Computed values

Zr3HfCN3 (space group P4mm) | r²SCAN | room-temperature resistivity 18.5 μΩ·cm
CsCl-type ScZn | GGA-PBEsol | room-temperature resistivity 24.0 μΩ·cm
Ca2LaSc (space group P4mm) | GGA-PBEsol (remark: doubtful) | room-temperature resistivity 84.5 μΩ·cm
CdSc4C2S (space group P-6m2), on the lattice of MgSc4C2S | GGA-PBEsol | room-temperature resistivity 92.7 μΩ·cm
BaPtZn2Si (space group I4mm), on the lattice of BaPtZn2Ge | GGA-PBEsol | room-temperature resistivity 25.3 μΩ·cm
Ca2Cu3 (space group P-3m1) | GGA-PBEsol | room-temperature resistivity 8.5 μΩ·cm
NiCu3 (space group Pm-3m) | r²SCAN | room-temperature resistivity 3.0 μΩ·cm [expt.: Cu0.75Ni0.25 (alloy, Fm-3m): resistivity = 30.6 μΩ cm (polycrystal, 293 K, annealed, nominal composition)]
Zr2TiC3 (space group Immm) | GGA-PBEsol | room-temperature resistivity 19.4 μΩ·cm
RuRh3 (space group Pmmm) | GGA-PBEsol | room-temperature resistivity 7.3 μΩ·cm
rock-salt hafnium nitride | GGA-PBEsol | room-temperature resistivity 11.0 μΩ·cm [expt.: resistivity = 33 μΩ cm (fcc)]
ordered Hf0.5Ti0.5Ir2Zn (space group P4/mmm) | GGA-PBEsol (remark: doubtful) | room-temperature resistivity 12.4 μΩ·cm
ThCr2Si2-type BaRu2As2 | r²SCAN | room-temperature resistivity 29.1 μΩ·cm [expt.: resistivity = 170 μΩ cm (polycrystal, 310 K, DC four-probe)]